DFT results

HSE predicts that CsNaCdSe2 (I-4m2) (on the lattice of CsNaCdS2) has a calculated smallest valence-to-conduction band gap at the same k-point of 2.380 eV.
HSE predicts that MgPb3Sn2Te6 (C2/m) (at 4 GPa) has a calculated smallest valence-to-conduction band gap at the same k-point of 0.742 eV.
GGA-PBEsol gives Na3LiH4S4 (P1) a calculated smallest valence-to-conduction band gap at the same k-point of 3.177 eV.
r²SCAN gives Rh2O3(II)-type Ga2O3 (-2% uniaxial strain along [001]) a calculated smallest valence-to-conduction band gap at the same k-point of 3.402 eV. Measurements on unstrained Ga2O3 (β, C2/m) find a smallest direct gap of 4.9 eV (ARPES).
r2SCAN+rVV10+SOC predicts that Ba4As2ClBr (P2/m) (on the lattice of Sr4As2ClBr) has a calculated smallest valence-to-conduction band gap at the same k-point of 0.793 eV.
r²SCAN predicts that Ca3AlGa2Si2NbO14 (C2) (+0.5% uniaxial strain along [100]) has a calculated smallest valence-to-conduction band gap at the same k-point of 4.373 eV.
GW (G0W0 from PBEsol) predicts that Sn2O3 (C2/m) (+2% biaxial strain in the (001) plane) has a calculated smallest valence-to-conduction band gap at the same k-point of 3.041 eV.
r2SCAN+D3(BJ) predicts that P4O2S2TeSe (Cm) has a calculated smallest valence-to-conduction band gap at the same k-point of 1.270 eV.
GGA-PBEsol predicts that AgAlS2 (P3m1) (-1% biaxial strain in the (10-10) plane) has a calculated smallest valence-to-conduction band gap at the same k-point of 1.988 eV. When unstrained AgAlS2 (chalcopyrite, I-42d) is measured, the band gap is 3.13 eV.
HSE gives LaYMo2N6 (Pm) (+1.2% uniaxial strain along [001]) a calculated smallest valence-to-conduction band gap at the same k-point of 2.212 eV.
r2SCAN+D3(BJ) gives Sn7GeAs8Se8 (P2) (at 1 GPa) a calculated smallest valence-to-conduction band gap at the same k-point of 1.597 eV.
M08-SO gives wurtzite-stannite Cu2CdSiSe4 (+2% uniaxial strain along [010]) a calculated smallest valence-to-conduction band gap at the same k-point of 3.699 eV.
HISS gives gamma-GaSe (R3m) a calculated smallest valence-to-conduction band gap at the same k-point of 2.286 eV. In the lab, it shows a band gap of 2.0 eV.
r2SCANh gives KYS2 (R3m) a calculated smallest valence-to-conduction band gap at the same k-point of 4.191 eV.
HSE predicts that Li2In2S3Se (C2) has a calculated smallest valence-to-conduction band gap at the same k-point of 3.050 eV.
r²SCAN gives Y3ScO6 (R-3) (+1% uniaxial strain along [11-20]) a calculated smallest valence-to-conduction band gap at the same k-point of 5.183 eV.
HSE predicts that Cd2HgSe3 (Imm2) has a calculated smallest valence-to-conduction band gap at the same k-point of 0.919 eV.
HSE predicts that BeCd3Se2Te2 (Pmm2) has a calculated smallest valence-to-conduction band gap at the same k-point of 1.509 eV.
B3LYP predicts that Rb2NaGaI4 (P2/m) (at 4 GPa) has a calculated smallest valence-to-conduction band gap at the same k-point of 4.145 eV.
HSE gives TiSnO4 (Cmmm) a calculated smallest valence-to-conduction band gap at the same k-point of 3.380 eV.
GGA-PBEsol gives CaLaLiS3 (C2/m) a calculated smallest valence-to-conduction band gap at the same k-point of 1.770 eV.
evGW0@r2SCAN gives SrC2N2Se2 (C2/c) (on the lattice of CaC2N2Se2) a calculated smallest valence-to-conduction band gap at the same k-point of 5.757 eV.
r2SCAN50+SOC gives Li7TaO6 (R3) (+2.4% uniaxial strain along [0001], other dimensions held) a calculated smallest valence-to-conduction band gap at the same k-point of 9.649 eV.
HISS+SOC gives Cd4ZnS4Se (R3m) (+2.4% biaxial strain in the (0001) plane) a calculated smallest valence-to-conduction band gap at the same k-point of 2.362 eV.